DFT results

Lu₄AuCu₂Ga (R3̄m)
functional: HSEsol
calculated energy band gap: 0.00 eV

YFeI (P-3m1), on the lattice of YGaI
functional: rev-vdW-DF2
calculated energy band gap: 0.00 eV

C₆H₈O₅ (P2/c)
functional: HSE06+D3
calculated energy band gap: 4.11 eV

Ca2CuO3 (Immm), at 20 GPa
functional: r2SCAN
calculated energy band gap: 0.00 eV
measured: Ca2CuO3 (Immm) at ambient pressure: band gap 1.7 eV (electron spectroscopy)

Mg₂Zn₄Se₅Te (Cm), -1% biaxial strain in the (100) plane
functional: HSE06
calculated energy band gap: 2.04 eV

Pt₂Te₂Se₃S₅ (P1)
functional: optB88-vdW
calculated energy band gap: 0.23 eV

LuHfNO2 (Imma)
functional: WC
calculated energy band gap: 0.71 eV

MnCdNi₂ (I4/mmm), on the lattice of MnCdAl2
functional: PBEsol
calculated energy band gap: 0.00 eV

YLu₂TaO₇ (Cmcm), +2.25% biaxial strain in the (001) plane
functional: TPSS
calculated energy band gap: 3.51 eV

R-Nb₂O₅ (C2/m)
functional: evGW0@r2SCAN
calculated energy band gap: 3.83 eV
measured: Nb2O5 (phase not stated): band gap 3.4 eV (approximate)

Ti₃CoPt₂Si₃ (P3m1)
functional: r2SCAN+rVV10
calculated energy band gap: 0.00 eV

WSSe (P6̄m2), +0.5% biaxial strain in the (0001) plane
functional: HSE06
calculated energy band gap: 1.04 eV
measured: WSSe (P3m1): optical gap 1.84 eV (film, 1 layer, photoluminescence band centre)

HfZrO4 (Cmmm)
functional: HSE06
calculated energy band gap: 5.34 eV

Mn₃Co₄ (I4/mmm)
functional: PBEsol+DMFT
calculated energy band gap: 0.00 eV

AlVO₄ (I4₁/amd), on the lattice of ScVO4
functional: N12-SX
calculated energy band gap: 4.11 eV

Li2SiSe3 (Cmc21)
functional: SCAN
calculated energy band gap: 2.72 eV

Mn3Ge (Pm-3m), spins up-up-down
functional: HSE06
calculated energy band gap: 0.00 eV
measured: Mn3Ge (phase not stated): band gap 0 eV (a metal, no gap)

MoSn₃S₈ (P3m1)
functional: PBEsol+DMFT
calculated energy band gap: 0.00 eV

B2 MnPd (Pm-3m), -3% biaxial strain in the (111) plane
functional: PBEsol
remark: not the ground state
calculated energy band gap: 0.00 eV
measured: unstrained MnPd (P4/mmm): band gap 0 eV (metallic, no gap)

K2NiF4-type Rb₂NiF₄, spins up-up-down
functional: HSE06
calculated energy band gap: 5.41 eV

ScB₂N₃ (P6₃/m), on the lattice of AlB2N3
functional: GW (G₀W₀@r2SCAN)
calculated energy band gap: 3.09 eV

Ba₃Cu₆SiGe₂ (C2/m), +0.75% biaxial strain in the (001) plane
functional: HSE06
calculated energy band gap: 0.00 eV

Mg₃ZnPb₂S₄Se₂ (P1), +1.5% biaxial strain in the (001) plane, other dimensions held
functional: TPSSh
calculated energy band gap: 2.60 eV

CuGaAs2Se6 (P-31c), on the lattice of CuGaP2Se6
functional: r2SCAN+D3(BJ)
remark: doubtful: the gap is so narrow that the bands may be crossed or inverted
calculated energy band gap: 0.14 eV